Calculated properties

formula  space group  case  theory  remark  computed smallest direct gap [eV]  experiment
CuAu-ordered GaAlAs2  P-4m2  -1% biaxial strain in the (001) plane  HSE06@PBE  -  1.637  -
Al2As2InP  Imm2  -  DFT-LDA  -  0.926  -
ordered W0.5Mo0.5S2  P-3m1  -  r²SCAN+rVV10  -  1.636  W0.5Mo0.5S2 (alloy, 2H, P63/mmc): smallest direct gap 1.94 eV (80 K, reflectance spectroscopy)
Hf2S4Se2Zr  -  2D sheet, +3.2% uniaxial strain along the shortest lattice vector, other dimensions fixed  GGA-PBE  -  1.134  -
ZnI2  -  sheet  GGA-PBEsol  -  2.887  -
tin selenide (SnSe)  -  2D sheet  GGA-PBE  -  0.939  -
InNPSc  P3m1  using the InScNAs cell parameters  GGA-PBE  -  0.882  -
hafnium titanium selenide (Hf2TiSe6)  P-3m1  -  r²SCAN+D3(BJ)  doubtful: the gap is so narrow that the bands may be crossed or inverted  0.318  -
AsCaISr  Pmm2  -  HSE06+D3(BJ)+SOC  -  1.719  -
CaH4O4Zn  -  2D sheet, isotropic in-plane strain of -0.5%  HSE06@PBE  -  4.732  -
tetragonal O3SrZr  -  -  HSE  -  5.383  -
ordered CuIn0.5Ga0.5Se2  I-4  (001)-plane biaxial strain: +2%  mBJ  -  0.478  -
yttrium aluminum nitride (YAlN2)  P4/mmm  using the YScN2 cell parameters  GGA-PBEsol  doubtful: the gap is so narrow that the bands may be crossed or inverted  0.056  -
ordered Si0.5Ge0.5O2  P1  at p = 2 GPa  SCAN  -  5.154  -
wurtzite BN  -  under uniaxial strain of +2% in the [0001] direction  GW (G0W0 from PBE)  -  9.859  BN (hexagonal (h-BN), P63/mmc): smallest direct gap 6.45 eV (film, doped, 300 K, photocurrent excitation spectroscopy)
As3BGa2  P3m1  (0001)-plane biaxial strain: -1%  HSE  -  0.651  -